Computed values

Within hybrid DFT (HSE06), CoNi₃Si₄Ta₄ [#25] is found to have a V/N of 14.9 Å³/atom. Within rSCAN, NbRu2Al [P4/mmm] (-1.5% biaxial strain in the (100) plane) is found to have an electronic DOS in a window of about ±0.2 eV centered on the Fermi energy of 0.302 states/eV per atom and an average band velocity magnitude at EF of 4.398 10⁵ m/s. Within hybrid DFT (HSE06), ordered Mg₀.₅Cd₀.₅Ni₂Ga [#65] (using the MgCdPt₄Ga₂ cell parameters) is found to have an electronic DOS in a window of about ±0.2 eV centered on the Fermi energy of 0.373 states/eV per atom. In₂NiYb [#63] (uniaxial [010] strain of -1%) was studied in DFT (r2SCAN), where its calculated bandgap energy equals 0.00 eV. Within DFT (PBEsol), AgCu₃ [#59] is found to have a formation energy of 0.08 eV atom⁻¹. Within r²SCAN+D3(BJ), α-carbon monoxide ([001] axis strained by -3.6%, remaining dimensions unchanged) is found to have a median optical transition energy of 10.91 eV, a total energy per atom referenced to zero strain of 1.473 meV per atom and a longitudinal stress in uniaxial tension (+) or compression (−) of -0.184 GPa. CdNi2Al [P4/mmm] was studied in TM, where its electronic DOS in a window of about ±0.2 eV centered on the Fermi energy equals 0.554 states/eV per atom and its average band velocity magnitude at EF equals 5.045 10⁵ m/s. Within SevenNet-0 (machine-learned potential), copper thiochromite (CuCr₂S₄) [#141] (+2% (001) biaxial strain) is found to have a total energy per atom referenced to zero strain of 5.427 meV per atom and an average in-plane stress (tensile positive) of 2.542 GPa. Cu₆Ni [#12] (uniaxial [010] strain of -0.75%) was studied in DFT (r2SCAN), where its electronic DOS in a window of about ±0.2 eV centered on the Fermi energy equals 0.413 states/eV per atom, its total energy per atom referenced to zero strain equals 0.289 meV per atom and its longitudinal stress in uniaxial tension (+) or compression (−) equals -1.215 GPa. Co₆NbV [#187] (using the VCrCo₆ cell parameters) was studied in HISS, where its electronic DOS in a window of about ±0.2 eV centered on the Fermi energy equals 0.345 states/eV per atom. scheelite strontium tungstate [#88] (-2.4% (110) biaxial strain) was studied in DFT (r2SCAN), where its total energy per atom referenced to zero strain equals 8.459 meV per atom and its average in-plane stress (tensile positive) equals -3.294 GPa. AsLa₂ [#139] was studied in DFT (r2SCAN), where its density ρ equals 6.746 g/cm3, its average distance from each atom to its closest neighbor equals 3.171 Å, its lattice constant a equals 4.459 Å, its c-axis length equals 17.46 Å and its average of the 9 shortest interatomic distances from the As site equals 3.250 Å. Within sX-LDA, ordered K₀.₅Rb₀.₅UO₃ [#225] is found to have a largest single-site spin moment (m_max) of 1.300 μ_B. Within PBEsol+DMFT, Mn6CoAl [P4/mmm] is found to have a maximum long-time d-shell magnetic moment in the paramagnetic phase of 2.082 μ_B and a largest instantaneous d-shell moment m_inst of 2.688 μ_B. A nanosheet of ordered WS₁.₅Te₀.₅ was studied in LDA (VWN), where its hole effective mass (harmonic mean over directions) equals 3.038 m_0. Within DFT (PBEsol), Co₂Si₃W [#115] (+1.6% (001) biaxial strain) (remark: doubtful: the gap is so narrow that the bands may be inverted) is found to have a me* of 0.76 m_0. 2H-strontium nickelate (P = 9 GPa) was studied in DFT (r2SCAN), where its V/N equals 11.1 Å³/atom. C₁₄H₈Se₂ [#14] (P = 1.5 GPa) was studied in HSE06+D3, where its lattice constant a equals 11.68 Å, its unit-cell parameter b equals 5.870 Å, its c-axis length equals 7.842 Å, its density ρ equals 2.171 g/cm3, its average distance from each atom to its closest neighbor equals 1.223 Å and its minimum first-shell coordination distance d_min of Se equals 1.866 Å. In experiments on C14H8Se2 (P21/c), a = 12.037, b = 6.025, c = 8.42 Å (on the paper's own axes). BaS₆Ta₂ [#12] (-1% (100) biaxial strain) was studied in DFT (r2SCAN), where its me* equals 0.86 m_0. Co₃CuTaTi [#160] ([0001] axis strained by +2.4%, remaining dimensions unchanged) was studied in HISS+SOC, where its calculated bandgap energy equals 0.00 eV. Within PET-MAD-S 1.6+D3(BJ) (machine-learned potential), HfI₂Te₂ [#2] (remark: without LO-TO splitting) is found to have a highest optical phonon frequency at Γ of 229 cm^-1. BeCu₂Se₃SiTe [#8] was studied in PET-OMat-S (machine-learned potential), where its V/N equals 21.4 Å³/atom. θ-tantalum nitride [#187] was studied in MACE-MPA-0 (machine-learned potential), where its V/N equals 10.9 Å³/atom. In experiments on it, the volume is 10.78 Å³/atom (diffraction). Within r²SCAN+D3(BJ), rhombohedral sulfur (P = 0.5 GPa) is found to have a me* of 0.89 m_0. Within hybrid DFT (HSE06), AuPdZn₂ [#123] is found to have a calculated bandgap energy of 0.00 eV. Within DFT (PBEsol), TiTa3C2 [C2/m] is found to have an electronic DOS in a window of about ±0.4 eV centered on the Fermi energy of 0.568 states/eV per atom. Ca2TaZrO6 [R3] was studied in OFR2, where its formation energy equals -3.14 eV atom⁻¹. D019 Ti3Sn [P63/mmc] (+0.75% uniaxial strain along [0001]) was studied in DFT (PBEsol), where its calculated bandgap energy equals 0.00 eV. CsLuO₂ [#166] was studied in hybrid DFT (HSE06), where its calculated bandgap energy equals 3.78 eV. Br₆CdSi [#148] was studied in WC, where its V/N equals 26.2 Å³/atom. Within optB88-vdW, Cu₅Mo [#189] (remark: doubtful: it includes the strain energy of another functional's geometry) is found to have a formation energy of 0.24 eV atom⁻¹. Ge₃S₂Te₄ [#156] ((0001) biaxial strain, ε∥ = +1%, ε⊥ = 0) was studied in hybrid DFT (HSE06), where its calculated bandgap energy equals 0.00 eV.